formula & symmetry & measured & functional & remark & result \\
\hline
ZnTe & F-43m & a = 6.1 Å (300 K) & AM05 & - & lattice constant a 6.094 Å \\
CeAl2 & No. 227 & volume = 21.74 Å³/atom (diffraction) & DFT-PBE & - & volume 21 Å³/atom \\
KIn(TeO3)2 & Pnma & - & MS2 & - & formation energy -1.4 eV/atom \\
CuCrO2 & No. 166 & highest zone-centre phonon = 702.7 cm⁻¹ (3-layer polytype, powder, Raman) & r2SCANh & without LO-TO splitting & highest zone-center phonon frequency 720 cm-1 \\
rock-salt MnS & - & - & r2SCAN+D3 & D3 may have made this false; in its own antiferromagnetic order & net magnetic moment 0.0 μB/atom \\
KEuPSe4 & No. 11 & volume = 29.30 Å³/atom (173 K, diffraction) & vdW-DF2 & - & volume 32 Å³/atom \\
CeCoIn5 & No. 123 & - & optB88-vdW & - & spin moment of Ce 0.81 μB; spin moment of Co 0.16 μB \\
CuAl2-type FeGe2 & - & - & revTPSS & - & volume 14 Å³/atom \\